* tetragonal SnSi₂ (space group #141), +1.6% (110) biaxial strain: GFN1-xTB (tight binding) energy relative to the unstrained cell 3.830 meV/atom, mean in-plane stress, positive in tension 1.517 GPa
* RhAl (space group P2/m): MACE-MPA-0 (machine-learned potential) volume 14.0 Å³/atom
* hexagonal NbRuIr (space group #194): PBEsol phonon-limited resistivity at 300 K 26.1 μΩ cm
* cubic CoPtSi (space group #216): revTPSS density of states within about 0.2 eV of the Fermi level 0.459 states/eV per atom, mean Fermi velocity 6.294 10⁵ m/s
* rhombohedral In₅As₄Sb (space group #160), +1.5% [11-20] uniaxial strain: PBEsol energy relative to the unstrained cell 1.160 meV/atom, uniaxial stress, positive in tension 0.906 GPa
* orthorhombic Ca₄ZnCd₃Si₄ (space group #44): optB88-vdW theoretical band gap 0.00 eV
* rhombohedral ScGa₂AlO₆ (space group #148): WC mean electron mass 0.40 m_e
* tetragonal AgLi₂PS₄ (space group #121), +2.25% [100]/[001] shear strain: PBEsol (remark: without LO-TO splitting) top optical phonon 523 cm-1
* monoclinic InGaSTe₂ (space group #9), -1% (001) biaxial strain: TPSSh theoretical smallest direct gap 1.983 eV
* LiMgH3 (space group R3c), +2.25% shear strain between [11-20] and [1-100]: PBEsol theoretical band gap 3.82 eV
* YPO2S (space group P3m1): MACE-MPA-0+D3(BJ) (machine-learned potential) (remark: doubtful: it relaxed to a cell whose proportions differ from the given one's by over 8%; without LO-TO splitting) top optical phonon 779 cm-1
* monoclinic TiSn₂Se₆ (space group #12), -2.4% [010] uniaxial strain: rVV10 (remark: without LO-TO splitting) top optical phonon 241 cm-1
* tetragonal HfIn₂ (space group #123): HSEsol elastic constant C13 67.25 GPa, elastic constant C33 175.5 GPa, elastic constant C44 19.44 GPa, Poisson's ratio (Hill average) 0.346, longitudinal speed of sound in a polycrystal 3.465 km/s, transverse speed of sound in a polycrystal 1.682 km/s
* cubic Pt₆AgSb (space group #225), in the unit cell of Pt₆CuSb: SG4 density of states within about 0.2 eV of the Fermi level 0.709 states/eV per atom
* orthorhombic Fr₂CuAgTiS₄ (space group #21), +1% [010] uniaxial strain: PBEsol (remark: without LO-TO splitting) top optical phonon 420 cm-1
* CaSnO3 (space group R-3), +1% biaxial strain in the (0001) plane: LDA theoretical band gap 2.90 eV; vs experimental value: unstrained CaSnO3 (R-3): band gap = 4.4 eV (powder, optical absorption)